| compound | space group | system | experiment | theory | atomic volume [Å³/atom] |
|---|---|---|---|---|---|
| Cd$_2$Mg$_4$SOTe$_4$ | C2, monoclinic | - | - | SevenNet-0+D3(BJ) (machine-learned potential) | 27.7 |
| V$_5$Cu | P2/m, monoclinic | - | - | r²SCAN | 13.0 |
| Cd$_2$MgZn$_3$Se$_6$ | P1, triclinic | - | - | r²SCAN | 25.2 |
| ordered In$_{0.4}$Al$_{0.6}$P$_{0.4}$Sb$_{0.6}$ | R3m, rhombohedral | at 1 GPa | - | CAM-B3LYP | 27.3 |
| Al$_5$P$_2$As$_2$Bi | R3m, rhombohedral | - | - | HSEsol | 23.1 |
| rhombohedral sulphur | R$\bar{3}$, rhombohedral | at 1 GPa | S (R-3) at ambient pressure: volume = 23.56 Å³/atom (183 K, diffraction) | HSE06+D3 | 23.2 |
| Pb$_4$CdSTe$_4$ | R$\bar{3}$m, rhombohedral | +2% uniaxial strain along [1-100] | - | r2SCAN0+SOC | 31.5 |
| L12 Pt3Pb | Pm-3m | - | volume = 16.71 Å³/atom (diffraction) | PET-MAD-S 1.6 (machine-learned potential) | 17.3 |